Task: estimate the GW (G₀W₀@PBE) result for Ag4B4TeSSe6 (P1).
Answer: median photon energy of the optical transitions 5.457 eV

Q: What does hybrid DFT (HSE06) give for a (11-20) slab of Co4ZnGa3 (R-3m, no. 166) (film thickness 8.0 Å) (remark: doubtful: it includes the strain energy of another functional's geometry)?
A: The surface energy per unit area is 2.1 J/m^2.

Q: What does WC give for a neutral O self-interstitial (O_{i}) in Ba3SbO6 (R-3, no. 148) (30-atom cell, chemical potentials of the pure elements) (remark: doubtful: it includes the strain energy of another functional's geometry)?
A: The formation energy E_f is 0.0 eV.

Q: What does SevenNet-0 (machine-learned potential) give for a neutral Ni vacancy (site 3 of 4) in TiNi9Zn2 (P4/mmm) (48-atom cell, from the pure elements)?
A: The formation energy E_f is 1.1 eV.

Task: estimate the DFT (r2SCAN) result for a (110)-oriented film of Hf2Au3Cu (approx. thickness 7 Å, Hg instead of the outermost Au) (remark: doubtful: the run may have ended in a false, metastable or unconverged electronic or spin state).
Answer: spin polarisation near the Fermi level 26.50 % and largest local spin magnetic moment μ_spin 0.439 μB

Task: estimate the OFR2 result for a Pd dopant on an Au site (PdAu) (site 1 of 5) in Au5In9Sn (Cm, no. 8) (sublattice concentration 1/15).
Answer: DOS near EF (about ±0.4 eV) 0.343 states/eV per atom

Q: What does SOGGA give for the (100) surface of Au2ZnAl2 (Pmmn) (10.7 Å film)?
A: The work function Φ is 4.6 eV.

Q: What does hybrid DFT (HSE06) give for a (110) slab of Zr5Rh4Cu (P4/mmm, no. 123) (film thickness 9.3 Å)?
A: The calculated electronic band gap is 0.0 eV.

Q: What does r²SCAN+SOC give for a neutral Si vacancy (VSi) in Ti3Ta3C4Si2 (P-3m1, no. 164) (48-atom cell, chemical potentials of the pure elements) (remark: doubtful: it includes the strain energy of another functional's geometry)?
A: The formation energy E_f is 1.7 eV.

Task: estimate the DFT (PBEsol) result for a Ge dopant on a Si site (GeSi) (next to 2 Pd, 4 Pt and 2 Si) in PtPdSi2 (Pmc21, no. 26) (dopant: Ge, 12.5%).
Answer: DOS near EF (about ±0.4 eV) 0.262 states/eV per atom

Task: estimate the N12 result for a (11-20) slab of Ti2Ru3Sb2 (R3m, no. 160) (film thickness 4.4 Å) (remark: doubtful: it includes the strain energy of another functional's geometry).
Answer: surface energy per unit area 1.8 J/m^2

Task: estimate the LAK result for Lu substituting for Y in Mg3YPd4 (P4/mmm) (1 in 4).
Answer: DOS near EF (about ±0.4 eV) 0.381 states/eV per atom

Q: What does hybrid DFT (HSE06) give for Pb2CdSeTe2 (Imm2, no. 44)?
A: The calculated lowest direct bandgap is 1.436 eV.

Q: What does r²SCAN+SOC give for ZrNbRuC (P-6m2, no. 187)?
A: The DOS near EF (about ±0.2 eV) is 0.583 states/eV per atom.

Task: estimate the DFT (PBEsol) result for a neutral Li-on-Mn antisite (LiMn) in LiCu3MnS4 (P-43m, no. 215) (36-site supercell).
Answer: total spin moment ms of the cell 6.011 μB and largest local spin magnetic moment μ_spin 2.238 μB

Task: estimate the DFT (PBEsol) result for a neutral Ni-on-Zn antisite (NiZn) in LaNi4Zn2 (I4/mmm, no. 139) (28-site supercell).
Answer: DOS near EF (about ±0.4 eV) 0.942 states/eV per atom

Task: estimate the DD-RSH-CAM result for a Sn dopant on an I site (SnI) (site 3 of 4) in BaPdI4O12 (P1, no. 1) (dopant: Sn, 25%) (remark: doubtful).
Answer: calculated largest eigenvalue gap in the neighborhood of the Fermi level 2.872 eV
When undoped BaPdI4O12 (P1) is measured, the band gap is 1.97 eV (UV-vis diffuse reflectance).

Task: estimate the PET-OMat-S (machine-learned potential) result for a (110) slab of La2YNi (P4mm, no. 99) (film thickness 9.8 Å).
Answer: surface energy per unit area 0.6 J/m^2

Task: estimate the mTASK result for a (100) slab of In2AlNP2 (Imm2, no. 44) (film thickness 9.4 Å).
Answer: calculated lowest direct bandgap 1.640 eV

Task: estimate the DFT (r2SCAN) result for a C dopant on a P site (CP) in Zr5P2S4 (R-3m, no. 166) (sublattice concentration 1/6) (remark: doubtful: it includes the strain energy of another functional's geometry).
Answer: energy of substitution 1.1 eV

Q: What does DFT (r2SCAN) give for a Bi dopant on a Cd site (BiCd) (next to 3 S and 1 Se) in ordered Mg0.25Cd0.75S0.75Se0.25 (P1, no. 1) (sublattice concentration 1/12)?
A: The energy of substitution is 2.4 eV.

Q: What does rSCAN give for GaBN2 (P-4m2, no. 115) (remark: doubtful: it includes the strain energy of another functional's geometry)?
A: The mixing energy relative to GaN and BN in the F-43m structure is 383.3 meV atom⁻¹.

Task: estimate the DFT (PBEsol) result for a W dopant on an Au site (WAu) in beta-Ti3Au (dopant: W, 12.5%).
Answer: DOS near EF (about ±0.4 eV) 1.194 states/eV per atom

Task: estimate the DFT (r2SCAN) result for a (11-20) slab of Ba2PtSi (R3m, no. 160) (film thickness 4.3 Å).
Answer: work function Φ 2.4 eV

Q: What does hybrid DFT (HSE06) give for Ti2NiPtGe2 (P-4m2, no. 115)?
A: The GH is 81.27 GPa, the E_VRH is 209.9 GPa, the mixing energy relative to TiPtGe and TiNiGe in the F-43m structure is 23.15 meV atom⁻¹, the VRH Poisson's ratio is 0.291, the longitudinal sound speed in the polycrystalline material is 5.690 km/s and the speed of sound (shear waves, polycrystal) is 3.088 km/s.

Q: What does M06-SX give for langasite-type Pb3Mn3P2TeO14 (remark: not the ground state)?
A: The calculated largest eigenvalue gap in the neighborhood of the Fermi level is 3.951 eV, the calculated gap between the highest occupied and lowest unoccupied levels is 3.951 eV and the largest local spin magnetic moment μ_spin is 4.593 μB.

Q: What does DFT (r2SCAN) give for Ba3O (Cmme, no. 67)?
A: The V/N is 56 Å³/atom.

Q: What does DFT (r2SCAN) give for the (11-20) surface of Ti2NAs (R3m) (7.8 Å film)?
A: The work function Φ is 4.2 eV.

Task: estimate the DFT (r2SCAN) result for the (110) surface of GaAlBi2 (I-42d) (4.5 Å film).
Answer: E_vac − E_VBM 4.7 eV

Q: What does HSEsol give for NdNi2P2 (I4/mmm)?
A: The magnetization M is 0.6 μ_B/atom.

Q: What does PET-MAD-S 1.6 (machine-learned potential) give for a neutral Ge vacancy (VGe) (4-fold site) in Ca2Zn4AlGe3 (P-4m2, no. 115) (40-atom cell, chemical potentials of the pure elements)?
A: The formation energy E_f is 1.1 eV.

Q: What does rVV10 give for an atomically thin sheet of CaSn2Br6 (C2/m, no. 12) (3-layer)?
A: The effective mass of electrons is 0.42 mₑ.